Calculated properties

Formula; Space group; Case; Theory; Remark; Result; lab value
Mg₄Sb₅As₃; #1; -; WC; -; "harmonic mean of the directional hole effective masses 0.678 m_0; ΔH_mix relative to MgSb₂ (Pna21) and MgAs₂ (Pna21) 5.176 meV per atom"; -
MgSeO4; I-4; -; PBEsol; -; "min. optical phonon freq. at Γ (imag. as negative) 97.33 cm⁻¹; ⟨ε∞⟩ 2.209; mean long-wavelength refractive index 1.486; birefringence (ne − no) 0.007"; -
AuZn5; P-62m; at 2.5 GPa; r²SCAN+SOC; -; mean density of states in a window of roughly ±0.2 eV centred on EF 0.156 states/eV per atom; -
GeSn₆C; #156; +2.4% (0001) biaxial strain, out-of-plane dimension fixed; PET-MAD-S 1.6 (machine-learned potential); without LO-TO splitting; highest-frequency Γ mode without LO–TO splitting 529 cm⁻¹; -
Ag₂Ga₂S₃Te; #5; -1.5% biaxial strain parallel to (010); revPBE0; without LO-TO splitting; highest-frequency Γ mode without LO–TO splitting 350 cm⁻¹; -
InGaAl₂N₄; #38; -; r2SCAN; -; formation enthalpy -0.92 eV/atom; -
LaCuSi; #194; -; TM; -; mean density of states in a window of roughly ±0.2 eV centred on EF 0.591 states/eV per atom; -
TiPd5Zn; P4/mmm; -; HSE06; -; atomic volume 15.5 Å3/atom; -
Hf₂Ru₃Ni; #166; -; r2SCAN; -; ρλ along the c-axis 12.33 10⁻¹⁶ Ω m²; -
In₃Al₄As₇; #160; -; HSE06; -; min. optical phonon freq. at Γ (imag. as negative) 31.82 cm⁻¹; -
Ir₄Sb₄Se₃S; #146; -; PBEsol; without LO-TO splitting; highest-frequency Γ mode without LO–TO splitting 324 cm⁻¹; -
WReSSe₃; #31; -; r²SCAN+rVV10; -; atomic volume 19.9 Å3/atom; -
Y₆PdPtAg₄; #139; -; PBEsol; -; "longitudinal acoustic velocity (polycrystalline average) 4.044 km s⁻¹; transverse sound velocity vt of the polycrystalline aggregate 2.029 km s⁻¹; ΘD (elastic) 241.1 K"; -
AuLi4; I4/mmm; -; PBEsol; -; "mean density of states in a window of roughly ±0.2 eV centred on EF 0.365 states/eV per atom; second-order elastic constant C11 30.12 GPa; second-order elastic constant C12 34.65 GPa; second-order elastic constant C13 17.13 GPa; second-order elastic constant C33 32.46 GPa; second-order elastic constant C44 17.64 GPa"; -
Rb₂LuGaCl₆; #148; -; HSE06; -; atomic volume 32.4 Å3/atom; -
ScCo₃B₂; #191; uniaxially strained by +1% along [11-20]; HSE06; -; atomic volume 10.0 Å3/atom; unstrained ScCo3B2 (P6/mmm): volume = 10.23 Å³/atom (diffraction)
TeO2; Aea2; -; r²SCAN+D3(BJ); doubtful; formation enthalpy -0.76 eV/atom; TeO2 (P41212): formation enthalpy = -77.75 kcal/mol (298 K)
MnNiSi₄; #123; -; r2SCAN; -; mean density of states in a window of roughly ±0.2 eV centred on EF 0.449 states/eV per atom; -
LaRuGe₃; #107; -; BEEF-vdW; -; atomic volume 20.5 Å3/atom; -
Y4CuZn; P4/mmm; -; MACE-MPA-0 (machine-learned potential); -; formation enthalpy -0.18 eV/atom; -
In₃AlN₃Sb; #25; -; PET-OMat-S (machine-learned potential); -; bulk modulus B0 88 GPa; -
Sn2GeSi; Pmm2; -0.75% uniaxial strain along [010]; BLYP; -; atomic volume 30.9 Å3/atom; -
Zr₄AuCu; #65; -; r2SCAN; without LO-TO splitting; highest-frequency Γ mode without LO–TO splitting 214 cm⁻¹; -
ZnTeO4; P2/c; -; r2SCAN; -; average distance from the Te site to its 6 nearest neighbors 1.949 angstrom; -